Computed values

MgCu2-type ScNi2
functional: BLYP
spin moment at the Sc site: 0.00 Bohr magnetons
spin moment at the Ni site: 0.00 Bohr magnetons

tetragonal O1 Te1 Th1 (P4/nmm)
functional: HSE06+D3
V/N: 20.6 Å³ per atom
experiment: volume = 21.47 Å³/atom (diffraction)

cubic La3 S4 (I-43d)
functional: B3LYP
heat of formation: -2.38 eV atom⁻¹
experiment: formation enthalpy = -401 kcal/mol (298 K)

rhombohedral Rb1 Se2 Tb1 (R-3m)
functional: r2SCANh
remark: 4f levels left out
calculated bandgap energy: 2.83 eV

NbFeSb (F-43m)
functional: optB88-vdW
elastic modulus C33: 309 GPa
elastic modulus C44: 63.0 GPa
elastic modulus C66: 63.0 GPa

cristobalite-like BPO4
functional: HSEsol
high-frequency dielectric constant: 2.48
experiment: electronic permittivity = 2.7 (tetragonal I-4, single crystal, in the basal plane, 300 K, FTIR reflectivity)

monoclinic Bi1 P2 S7 Tl2 (C2/c)
functional: BLYP
remark: it relaxed far from the starting structure
lattice parameter a: 24.667 Å
b-axis lattice constant: 7.082 Å
c: 20.414 Å
∠(a, c): 118.90 °

LaPdBi (F-43m)
functional: BLYP
lattice parameter a: 7.103 Å
experiment: a = 6.82 Å

dolomite CaMg(CO3)2
functional: HSE06+D3
isotropic shear modulus: 49.7 GPa
E (polycrystalline average): 128 GPa
isotropic Poisson's ratio: 0.289
elastic modulus C11: 218 GPa
elastic modulus C12: 73.4 GPa
elastic modulus C13: 63.0 GPa
experiment: shear modulus = 45.7 GPa (295 K, Voigt-Reuss-Hill average of measured elastic constants), Young's modulus = 116.6 GPa (dolomite), Poisson's ratio = 0.295 (dolomite), C11 = 205 GPa (dolomite, 298 K), C12 = 71 GPa (dolomite, 298 K), C13 = 59 GPa (Brillouin scattering)

orthorhombic In2 Te3 (Imm2), geometry from r2SCAN plus rVV10 nonlocal correlation
functional: HISS
calculated minimum direct energy gap: 1.24 eV
experiment: In2 Te3 (F-43m): smallest direct gap = 1.14 eV (298 K)

CaCu5-type LaNi5
functional: B3LYP
incompressibility: 116 GPa
experiment: bulk modulus = 126.8 GPa (single crystal)

monoclinic Cl3 In1 (C2/m)
functional: vdW-DF3-opt2
lattice parameter a: 6.427 Å
b-axis lattice constant: 11.117 Å
c: 6.249 Å
∠(a, c): 109.66 °
experiment: a = 6.415, b = 11.09, c = 6.292 Å (229.99 K, X-ray diffraction, on the paper's own axes)

hcp Sc (P63/mmc)
functional: r2SCAN+D3
isotropic shear modulus: 38.4 GPa
E (polycrystalline average): 94.5 GPa
isotropic Poisson's ratio: 0.232
elastic modulus C11: 112 GPa
elastic modulus C12: 45.0 GPa
elastic modulus C13: 21.5 GPa
experiment: shear modulus = 29.1 GPa (hexagonal), Young's modulus = 74.4 GPa (α, 300 K), Poisson's ratio = 0.279 (polycrystal, 295 K), C11 = 99.3 GPa (α, hcp, 300 K), C12 = 45.7 GPa (hcp, single crystal, 298 K), C13 = 29.4 GPa (hcp, single crystal, 298 K)

Lu (P63/mmc)
functional: r2SCAN0
incompressibility: 50 GPa
experiment: bulk modulus = 47.6 GPa (hcp)

tetragonal La5 Si3 (I4/mcm)
functional: HSE06
V/N: 28.2 Å³ per atom
experiment: volume = 28.05 Å³/atom (diffraction)

A15 V3Ir (Pm-3n)
functional: r²SCAN
cohesive energy: 5.82 eV atom⁻¹

1T-ZrS2
functional: PBE0
calculated minimum direct energy gap: 3.27 eV

tetragonal O4 V1 Y1 (I41/amd)
functional: HSE06+D3
calculated minimum direct energy gap: 4.61 eV
experiment: band gap = 3.7 eV (phosphor host, Eu activated)

KTaO3 (Pm-3m)
functional: AM05
calculated bandgap energy: 2.12 eV
experiment: band gap = 3.5 eV (powder, diffuse reflectance)

tetragonal Eu1 Ge1 Li2 S4 (I-42m)
functional: r²SCAN
spin moment at the Eu site: 6.87 Bohr magnetons

tetragonal Nb5 Si3 (I4/mcm)
functional: LAK
V/N: 16.5 Å³ per atom
experiment: volume = 15.91 Å³/atom (diffraction)

orthorhombic Gd1 Pt1 (Pnma)
functional: vdW-DF-cx
V/N: 22.0 Å³ per atom
experiment: volume = 22.25 Å³/atom (diffraction)

ilmenite FeTiO3 (R-3)
functional: PBE+U
V/N: 10.9 Å³ per atom
experiment: volume = 10.53 Å³/atom (diffraction)

pyrite FeS2 (Pa-3)
functional: r²SCAN
incompressibility: 148 GPa
experiment: bulk modulus = 142.7 GPa (pyrite, 298 K, adiabatic, from single-crystal constants)

MoPt2-type VPt2
functional: vdW-DF3-opt2
heat of formation: -0.56 eV atom⁻¹
experiment: formation enthalpy = -111.6 kJ/mol, or -0.3856 eV/atom (direct synthesis calorimetry at 1473 K)

cubic V3Si
functional: BEEF-vdW
lattice parameter a: 4.700 Å
experiment: a = 4.722 Å (A15, with 0.25% Fe, Mn)

1T-PtS2 (P-3m1)
functional: r2SCAN+rVV10
remark: the highest polar mode's
zone-center transverse-optic mode frequency ω_TO: 327 1/cm

AlB2-type CrB2 (P6/mmm)
functional: r²SCAN
cohesive energy: 5.62 eV atom⁻¹

rock-salt PbTe (Fm-3m)
functional: B3LYP
remark: negative for an imaginary frequency, so the structure is unstable in this method; without LO-TO splitting
highest phonon wavenumber at q = 0 (without LO–TO splitting): -47 1/cm
experiment: highest zone-centre phonon = 31.69 cm⁻¹ (300 K, zone-centre TO phonon)

wurtzite BeO
functional: revPBE+D3
remark: without LO-TO splitting
highest phonon wavenumber at q = 0 (without LO–TO splitting): 884 1/cm
experiment: highest zone-centre phonon = 1097 cm⁻¹ (bromellite, Raman)

orthorhombic GeS, geometry from r2SCAN plus rVV10 nonlocal correlation
functional: r²SCAN
remark: of the electrons alone, at long wavelengths
refractive index: 3.26
birefringence Δn: 0.127
experiment: refractive index = 3.5 (single crystal, 298 K, zero-frequency limit, electronic part only)

cubic Mg2Si
functional: MS2
isotropic shear modulus: 51.1 GPa
E (polycrystalline average): 120 GPa
isotropic Poisson's ratio: 0.170
elastic modulus C11: 129 GPa
elastic modulus C12: 26.1 GPa
elastic modulus C13: 26.1 GPa
experiment: shear modulus = 47.6 GPa (single crystal, isotropic average of measured single-crystal elastic constants), Young's modulus = 120 GPa (antifluorite), Poisson's ratio = 0.18, C11 = 121 GPa, C12 = 22 GPa